Calculated properties

Within vdW-DF, hR24-WB3 (R-3m) is found to have a volume of 9.5 Å³/atom. As measured, In0.5Ga0.5N (alloy, wurtzite, P63mc) has a band gap of 1.75 eV (film, 295 K, optical absorption). Within PBE0-1/3, InGaN2 (R3m) (at 8 GPa) is found to have a theoretical E_g^dir of 2.764 eV. orthorhombic BeSiN2 (Pna21) was studied in r²SCAN (remark: without LO-TO splitting), where its highest phonon wavenumber at q = 0 (without LO–TO splitting) equals 954 cm⁻¹. Within GGA-PBEsol, orthorhombic PbGeO4 (Pnc2, no. 30) is found to have a minimum optical phonon frequency ω_min at the Γ point (imaginary modes negative) of 91.14 cm⁻¹. In the lab, unstrained Lu2O2S (P-3m1) shows a band gap of 4.48 eV (powder, diffuse reflectance). hexagonal Lu2O2S (lutetium oxysulphide) (P6_3/mmc, no. 194) (on the lattice of Sc2O2S) was studied in HSE06, where its theoretical E_g^dir equals 4.322 eV. Within SOGGA, rhombohedral GaAlP2 (R-3m, no. 166) (+2% biaxial strain in the (0001) plane) (remark: without LO-TO splitting) is found to have a highest phonon wavenumber at q = 0 (without LO–TO splitting) of 458 cm⁻¹. Measurements on Ag3In (Pm-3m) find a volume of 17.79 Å³/atom (diffraction). Within LDA, alpha′-Ag3In is found to have a volume of 17.0 Å³/atom. Within r2SCAN+SOC, Zr5TiZn2In4 (I4/mmm) is found to have an electronic DOS in a window of about ±0.4 eV centered on the Fermi energy of 0.715 states/eV per atom and a mixing energy relative to Zr3ZnIn2 and Ti3ZnIn2 in the P4/mmm structure of 7.556 meV per atom. Within evGW@r2SCAN, trigonal Si7Ge9 (P3m1, no. 156) (+0.8% uniaxial strain along [0001]) is found to have a theoretical E_g^dir of 1.123 eV. rhombohedral CdS (cadmium monosulfide) (R3m, no. 160) (+2.25% biaxial strain in the (0001) plane, other dimensions held) was studied in r²SCAN, where its minimum optical phonon frequency ω_min at the Γ point (imaginary modes negative) equals 31.65 cm⁻¹. Within EAM (force field), monoclinic Ti2Pt3 (C2/m, no. 12) (remark: without LO-TO splitting) is found to have a highest phonon wavenumber at q = 0 (without LO–TO splitting) of 284 cm⁻¹. monoclinic BaSr3CaO5 (Cm, no. 8) was studied in GGA-PBEsol, where its G_H equals 54.13 GPa, its modulus of elasticity (Hill average) equals 135.4 GPa, its highest Γ-point phonon frequency of the simulation cell equals 425.5 cm⁻¹, its mixing energy relative to BaSr4O5 and BaCa4O5 in the C2/m structure equals 10.69 meV per atom, its polycrystalline Poisson's ratio ν (Hill average) equals 0.251 and its aggregate compressional wave velocity V_P equals 5.644 km/s. Within HSE06, tetragonal ZrRh2Pd (P4/mmm, no. 123) is found to have an electronic DOS in a window of about ±0.2 eV centered on the Fermi energy of 0.670 states/eV per atom, an average Fermi velocity of 4.933 10⁵ m/s, a G_H of 109.3 GPa, a modulus of elasticity (Hill average) of 281.2 GPa, an elastic stiffness coefficient c11 of 328.6 GPa and an elastic stiffness coefficient c12 of 161.2 GPa. Experimentally, LaSF (P4/nmm) has a band gap of 2.8 eV (optical absorption edge). hexagonal LaSF (lanthanum sulfofluoride) (P-6m2, no. 187) was studied in rMGGAC, where its theoretical band gap equals 2.26 eV. BaBi2Se4 (R-3m) was studied in rVV10, where its conduction-band effective mass equals 0.16 m0. Within GGA-PBEsol, trigonal BaBiSbO6 (P312, no. 149) (remark: doubtful) is found to have a hole eff. mass (directional harmonic avg.) of 4.361 m0. Within HSE06, trigonal HfCrSi2C4 (P3m1, no. 156) (on the lattice of HfTaSi2C4) is found to have a minimum optical phonon frequency ω_min at the Γ point (imaginary modes negative) of 63.70 cm⁻¹. As measured, unstrained GaAs (sphalerite, F-43m) has a band gap of 1.42 eV (298 K). wurtzite gallium monoarsenide (-3% biaxial strain in the (11-20) plane) was studied in GGA-PBEsol, where its theoretical E_g^dir equals 0.326 eV. TiN (titanium(III) nitride) (+1.2% biaxial strain in the (111) plane) was studied in MEAM (force field), where its ΔE vs. the undeformed cell equals 4.222 meV per atom and its mean biaxial stress (tension positive) equals 5.713 GPa. NaIrS2 (P63/mmc) was studied in GGA-PBEsol, where its conduction-band effective mass equals 0.35 m0. tetragonal HgZnSe2 (P-4m2, no. 115) was studied in LDA, where its formation enthalpy equals -0.43 eV per atom. monoclinic In2TeSSe (Cc, no. 9) was studied in GGA-PBEsol (remark: without LO-TO splitting), where its highest phonon wavenumber at q = 0 (without LO–TO splitting) equals 313 cm⁻¹. Within PBEsol on HSE06 bands with spin–orbit coupling, trigonal Ge2Si (P-3m1, no. 164) (+0.75% biaxial strain in the (0001) plane) (remark: doubtful) is found to have an orientation-averaged electron mobility at 300 K of 709.2 cm² V⁻¹ s⁻¹, an electron mobility at 300 K averaged over directions in the strained plane of 776.1 cm² V⁻¹ s⁻¹, a direction-averaged hole drift mobility at 300 K of 1723 cm² V⁻¹ s⁻¹, an average μ_h in the strain plane at 300 K of 1912 cm² V⁻¹ s⁻¹ and a hole mobility μ_⊥ at 300 K (perpendicular to the strain plane) of 1344 cm² V⁻¹ s⁻¹. TiNi6In (P4/mmm) was studied in r²SCAN, where its formation enthalpy equals -0.26 eV per atom.